Task: estimate the HSE06 result for a monovacancy in diamond (C) (spin state with total moment 0 μB for defect charge +2 and 1 μB for defect charge +1).
Answer: mass-weighted structural difference ΔQ = (Σ m_i ΔR_i²)^½ between charge states +2 and +1 0.33 amu^½ Å and largest atomic displacement between the +2 and +1 charge states 0.03 Å

Q: What does PBEsol give for AuCu3-type Pd₃Sc?
A: The cell parameter a is 3.942 Å.
Experiment gives Pd3Sc (Pm-3m) a = 3.982 Å (diffraction).

Q: What does a collision-limit estimate on ωB97M-V//PBE0-D3(BJ) give for the gas-phase reaction Zr(SiH3)(OMe)3 → Zr(OMe)3 + SiH3 (remark: not checked against measurements)?
A: The log10 k_∞ (s⁻¹), upper bound, 200 °C is -10.3, the log10 k_∞ (s⁻¹), upper bound, 300 °C is -5.3 and the log10 k_∞ (s⁻¹), upper bound, 400 °C is -1.7.

Q: What does LAK on r²SCAN geometries give for a Zn atom (neighbours O at 1.91, 1.97, 2.02 and 2.15 Å; nearest metal Ga at 2.80 Å; 4.22 Å from the defect) at an O vacancy holding one H (charge 0; as H on metal; the missing O was bonded to 2 Ga and 1 Zn; nearest metals Ga at 1.9 Å, Zn at 2.5 Å, Ga at 2.9 Å, Ga at 3.0 Å and In at 3.6 Å) in amorphous InGaZnO4 (remark: a learned potential made the glass; this form is never the stable one in HSE06)?
A: The N_s↑ − N_s↓ in the atom's PAW sphere is 0.003 electrons, the on-site p spin magnetisation within the PAW radius is 0.014 electrons and the d-projected spin population within the atomic PAW sphere is 0.023 electrons.

Q: What does detailed balance with unit sticking on optB88-vdW//rev-vdW-DF2 give for Co(iPr-amd)2 adsorbed on Si-terminated CoSi2(111) (iPr-amd: N,N'-diisopropylacetamidinate) (remark: the same calculation in rev-vdW-DF2 missed its lab check on binding energies)?
A: The common logarithm of the desorption rate coefficient k_des in s⁻¹ at 200 °C is -7.1, the common logarithm of the desorption rate coefficient k_des in s⁻¹ at 300 °C is -2.0 and the common logarithm of the desorption rate coefficient k_des in s⁻¹ at 400 °C is 1.6.

Task: estimate the PBE0-D3(BJ)/SMD//B3LYP-D4 result for the aqueous reaction H3PO4 + SiCl(OSiH3)3 → SiCl(OSiH3)2(OP(O)(OH)2) + SiH3(OH) (undissociated molecules at 1 mol/L in pure water, no explicit solvent) (remark: checked against only a few measurements).
Answer: Gibbs free energy of reaction at 25 °C 21.1 kJ mol⁻¹

Q: What does r2SCAN give for an O atom (bonded to 3 In and 1 Zn; 2.95 Å from the defect) at interstitial H (charge -1; as H on metal; nearest metals In at 1.8 Å, Zn at 2.3 Å, In at 2.8 Å, Zn at 3.0 Å and Zn at 3.1 Å) in amorphous InGaZnO_x (In/Ga/Zn molar ratio 4/2/3) (remark: not checked against measurements; a learned potential made the glass; usually not the lowest form at this charge; without the cell's charged background, about 0.2 eV higher per unit of positive charge; with the core hole its sign may differ)?
A: The ΔE_B(O 1s, initial state) with respect to the pristine-film O average is 0.00 eV and the defect-induced initial-state shift in the O 1s binding energy of the same atom is 0.06 eV.

Task: estimate the PBEsol on r²SCAN geometries result for Ga on Cu's site at the top of the slip by 1/2[1-10] on (110) in Cu (space group Fm-3m) (remark: not checked against measurements).
Answer: E_seg at the site nearest the fault plane, negative for binding -0.120 eV